r²SCAN+D3(BJ) run on antifluorite dilithium telluride, (311) surface plane, 11.8 Å thick film finished: calculated minimum direct band gap = 2.741 eV
MACE-MPA-0 (machine-learned potential) run on orthorhombic ScBaGeSi (Amm2), (010) surface plane, 8.5 Å thick film finished: specific surface energy = 0.92 J/m^2
GGA-PBE run on MoWS4, ultrathin sheet finished: ionization potential (IP) = 5.70 eV
GGA-PBEsol run on WC-type tantalum monocarbide (P-6m2), (11-20) surface plane, 7.6 Å thick film finished: work function = 4.04 eV [experimental value: TaC (Fm-3m): work function = 3.7 eV (approximate, in vacuum)]
GGA-PBE run on tetragonal HfCeN2 (P4/mmm), (110) surface plane, 9.5 Å thick film finished: density of states N(E) averaged over approximately E_F ± 0.2 eV = 0.854 states/eV per atom
GGA-PBEsol run on tetragonal InSc2N3 (I4/mmm), (110) surface plane, 6.8 Å thick film finished: calculated VBM–CBM gap = 1.31 eV
LDA run on monoclinic lithium nickelate (C2/m) (remark: doubtful: it includes the strain energy of another functional's geometry) finished: formation energy from the elements = -1.63 eV per atom [experimental value: LiNiO2 (R-3m): formation enthalpy = -593.2 kJ/mol, or -1.537 eV/atom (powder, 298 K, high-temperature oxide melt drop solution calorimetry)]
r²SCAN run on hexagonal FeHfGe (P-62m), (10-10) surface plane, 11.2 Å thick film (remark: doubtful: it includes the strain energy of another functional's geometry) finished: specific surface energy = 2.13 J/m^2
mBJ run on cubic NbTaK2O6 (Fm-3m), calcium substituting for potassium (Ca_K), sublattice concentration 1/8 finished: calculated largest gap near E_F = 2.952 eV, calculated energy gap between occupied and unoccupied states = 0.000 eV [experimental value: undoped KTa0.5Nb0.5O3 (alloy): band gap = 3.6 eV]
r²SCAN run on tetragonal Nb2TiCN2 (I4mm) finished: density of states N(E) averaged over approximately E_F ± 0.4 eV = 0.395 states/eV per atom
HSE06 run on Ge2BiSbTe5 (Cm), (010) surface, 6.2 Å film (remark: doubtful: differences from other cells or methods may come from unequal k-meshes, smearings or other settings) finished: ionization potential (IP) = 4.87 eV
HSE06 run on cubic aluminium antimonide (F-43m), (110) surface plane, 13.2 Å thick film finished: calculated VBM–CBM gap = 1.29 eV [experimental value: bulk AlSb (F-43m): band gap = 1.6 eV]
r²SCAN run on orthorhombic RhRu2 (Cmcm), (001) surface plane, 6.4 Å thick film finished: density of states N(E) averaged over approximately E_F ± 0.2 eV = 1.320 states/eV per atom
GGA-PBE run on Zr2CSn MAX phase, neutral tin vacancy (V_Sn), supercell size: 32 atoms, reference: pure elements (remark: doubtful: it includes the strain energy of another functional's geometry) finished: defect formation energy = 2.34 eV
GGA-PBE run on orthorhombic HfTi2CN2 (Imm2), molybdenum substituting for titanium (Mo_Ti) (site 2 of 2), sublattice concentration 1/10 (remark: doubtful: it includes the strain energy of another functional's geometry) finished: substitution energy = 2.43 eV
optB88-vdW run on L12 Pt3Zn (Pm-3m), (111) surface, 6.7 Å film (remark: doubtful: it includes the strain energy of another functional's geometry) finished: specific surface energy = 1.71 J/m^2
GGA-PBEsol run on trigonal Ni3Co3PdFe2 (P31m) finished: formation energy from the elements = 0.04 eV per atom
GGA-PBE run on orthorhombic zirconium titanate (Pmc21), (110) surface plane, 7.2 Å thick film finished: specific surface energy = 0.36 J/m^2
GGA-PBE run on rhombohedral RbCs3Br2I2 (R-3m), neutral iodine vacancy (V_I), supercell of 32 atoms finished: cell spin magnetic moment = 0.927 μB, maximum site-projected spin moment = 0.010 μB
r²SCAN+D3(BJ) run on tetragonal magnesium germanium diphosphide (I-42d), neutral magnesium vacancy (V_Mg), supercell of 32 atoms finished: cell spin magnetic moment = 1.926 μB, maximum site-projected spin moment = 0.198 μB
r²SCAN run on diamond cubic Si (Fd-3m), (001) surface, 9.6 Å film, hydrogen-capped finished: electron affinity χ = 3.72 eV
PW91 run on phi-AgIn2 (I4/mcm) finished: density of states N(E) averaged over approximately E_F ± 0.2 eV = 0.417 states/eV per atom
GGA-PBEsol run on monoclinic aluminium tantalate (C2/m), (100) surface plane, 5.8 Å thick film finished: electron affinity χ = 3.32 eV
r²SCAN run on trigonal AlGaNAs (P3m1), iron substituting for gallium (Fe_Ga) (4-fold site), sublattice concentration 1/8 finished: density of states N(E) averaged over approximately E_F ± 0.4 eV = 0.133 states/eV per atom, DOS spin polarization near E_F = -19.13 %, cell spin magnetic moment = 2.958 μB, maximum site-projected spin moment = 2.556 μB
SCAN run on monoclinic GaIn4Sb2As3 (Cm) (remark: doubtful: it includes the strain energy of another functional's geometry) finished: formation energy from the elements = -0.24 eV per atom
PBE+D4 run on BiTe (P-3m1) finished: calculated energy gap between occupied and unoccupied states = 0.064 eV
GGA-PBE run on D019 InTi3 (P63/mmc), (0001) surface plane, 7.1 Å thick film finished: density of states N(E) averaged over approximately E_F ± 0.2 eV = 2.215 states/eV per atom
PBE0 run on NiO8ICl (R3) finished: maximum site-projected spin moment = 1.724 μB
HSE06 run on tetragonal gallium orthophosphate (I-4), (100) surface plane, 4.9 Å thick film finished: calculated VBM–CBM gap = 4.85 eV [experimental value: bulk GaPO4 (P3121): band gap = 7.1 eV]
MACE-MPA-0 (machine-learned potential) run on orthorhombic Ca2SeSO6 (Pmn21) finished: speed of sound (shear waves, polycrystal) = 2.893 km s⁻¹, Debye temperature derived from elastic moduli = 393.8 K
PET-OMat-S (machine-learned potential) run on orthorhombic Al9Nb2TaTi4 (Pmmm), neutral aluminum antisite on the titanium site (Al_Ti) (site 2 of 4), supercell size: 32 atoms, reference: pure elements finished: defect formation energy = 0.10 eV
LDA run on tetragonal SnSi2 (I41/amd), (110) surface plane, 7.0 Å thick film finished: mean nearest-neighbour distance = 2.475 Å, height difference between the highest and lowest nuclei in the film = 6.109 Å, shortest interatomic distance d_min = 2.379 Å